We ran r2SCAN meta-GGA on B1 Ga1 N2 (Pmm2, #25) (3 GPa) and found that its theoretical bandgap energy is 2.8 eV.
When Cs1 Cu3 S2 (P3̄m1, #164) (ε_[11̄00] = -1.5%, uniaxial) is calculated with HSE06 hybrid DFT, the theoretical bandgap energy is 2.5 eV.
When ordered CdS₀.₅Se₀.₅ (Pmn2₁, #31) (shear strain of +2.4% between the [100] and [010] directions) is calculated with PBE0, the theoretical bandgap energy is 2.4 eV.
When SnSSe (alloy, P-3m1) is measured, the band gap is 1.59 eV (nanostructure, diffuse reflectance). We ran GW (G₀W₀@PBE) on Janus SnSSe (-1% isotropic strain within the (0001) plane) (remark: doubtful: the step to a band edge, which was taken from another method's bands, may not hold here) and found that its theoretical bandgap energy is 1.3 eV.
When unstrained SiC (6H, P63mc) is measured, the band gap is 2.9 eV (300 K, indirect). When 6H-silicon carbide (+1.5% isotropic strain within the (0001) plane) is calculated with PBEsol+D3(BJ), the theoretical bandgap energy is 1.8 eV.
Experimentally, unstrained ZnS (sphalerite, F-43m) has a band gap of 3.54 eV (298 K). When sphalerite (zinc(II) sulfide) (ε_[110] = -1.6%, uniaxial) is calculated with HSE06@PBE, the theoretical bandgap energy is 3.1 eV.
We ran r2SCAN meta-GGA on Al1 Ga3 N2 P2 (Cmm2, #35) and found that its theoretical bandgap energy is 0.0 eV.
When Rb2SnF6 (P-3m1) is calculated with HSE06@PBE, the theoretical bandgap energy is 7.5 eV.
Experimentally, InGaO3 (β-Ga2O3 type, C2/m) has a band gap of 3.3 eV (approximate). We ran HSE06@PBE on hexagonal InGaO₃ (P6₃/mmc, #194) and found that its theoretical bandgap energy is 3.1 eV.
Measurements on unstrained AgBiO3 (R-3) find an optical gap of 0.87 eV (diffuse reflectance). We ran DFT (PBEsol) on AgBiO3 (R-3) (+2.4% uniaxial strain along [0001]) and found that its theoretical bandgap energy is 0.0 eV.
We ran GW (G₀W₀@PBE) on As1 Be1 Li1 (P4/nmm, #129) (+1.5% isotropic strain within the (110) plane) and found that its theoretical bandgap energy is 1.8 eV.
When Ba4 O12 Ti1 Zr3 (P4/mmm, #123) is calculated with DFT (PBE), the theoretical bandgap energy is 1.9 eV.